DFT results

When tetragonal strontium titanium oxide is calculated with PBEsol, the calculated band gap Eg is 2.0 eV. In experiments on it, the band gap is 3.26 eV (perovskite, single crystal, 3 K, optical absorption).

When P6_3mc cadmium selenide (10-10) covered by Fm-3m lithium bromide (100) is calculated with r²SCAN+rVV10, the work of interfacial separation is 0.317 J/m2, the shortest nearest-neighbour distance across the interface is 2.53 Å and the interfacial dipole is -0.430 eV.

We ran r²SCAN+rVV10 on bilayer ZrTe5 (remark: this method failed a lab check: work of separation) and found that its interlayer separation energy is 0.256 J/m2.

When CaRh2O4 (Pnma) is calculated with r2SCAN, the bulk elastic modulus is 203 GPa.

When Fm-3m sodium chloride (100) on an I4/mmm Rb2HgO2(001) substrate, coincidence cell 2 is calculated with r²SCAN+rVV10 with HSE06 band edges, the valence band offset (NaCl relative to Rb2HgO2) is -2.77 eV and the conduction band offset (NaCl relative to Rb2HgO2) is 0.524 eV.

When the (110) surface plane of orthorhombic MgHg2ZnS4 (Pmn2_1) is calculated with r2SCAN, the E_surf is 0.3 J/m2.

We ran r²SCAN+rVV10 on monolayer molybdenum trioxide stacked on monolayer tungsten sulfoselenide (remark: unreliable, as it has next to no gap) and found that its binding energy per unit area is 11.4 meV/Å², its interlayer spacing is 2.96 Å and its interfacial dipole is 0.741 eV.

When R-3m HgIn(01-12) on P41212 TeO2(100) is calculated with r²SCAN+rVV10 with HSE06 band edges (remark: this method failed a lab check: a barrier's change between two metals on one substrate), the n-type Schottky barrier is 1.69 eV and the p-type Schottky barrier is 2.44 eV.

When R-3 NaBiO3(0001) on R-3c Al2O3(0001) is calculated with r²SCAN+rVV10 with HSE06 band edges, the valence band offset (NaBiO3 relative to Al2O3) is -1.44 eV and the conduction band offset (NaBiO3 relative to Al2O3) is -7.00 eV.

When monoclinic Ti5WOsB6 (C2/m) is calculated with r2SCAN, the ρ_calc is 8.17 g/cm³, the energy relative to the most stable decomposition products is 31 meV per atom, the cohesive energy Ec is 6.79 eV atom⁻¹ and the total DOS at the Fermi energy is 0.32 per eV per atom.

When P6_3/mmc molybdenum ditelluride (0001) covered by P6_3/mmc gallium(II) sulfide (0001) is calculated with r²SCAN+rVV10, the work of interfacial separation is 0.293 J/m2, the shortest nearest-neighbour distance across the interface is 3.92 Å and the interfacial dipole is -0.0713 eV.

We ran r2SCAN on orthorhombic HfMoB2 (Amm2) and found that its shear modulus G is 200 GPa and its Young modulus is 476 GPa.

When tetragonal Ba4As2Br (I-42d) is calculated with r²SCAN+rVV10, the magnetization M is 0.1 μB per atom.

We ran r²SCAN+rVV10 with HSE06 band edges on P63mc AlN(11-20) on Cm AlGa3N4(010) [wurtzite (11-20)] and found that its valence band offset (AlN relative to AlGa3N4) is -0.638 eV and its conduction band offset (AlN relative to AlGa3N4) is 1.27 eV.

We ran r²SCAN+rVV10 on Fm-3m lithium fluoride (100) covered by Fm-3m barium oxide (100) and found that its work of interfacial separation is 0.630 J/m2, its shortest nearest-neighbour distance across the interface is 2.01 Å and its interfacial dipole is -0.999 eV.

We ran a fit to the RPA's screening (on r²SCAN's bands) on orthorhombic Y2IrTaO7 (Imma) and found that its screening wave vector is 1.43 Å⁻¹.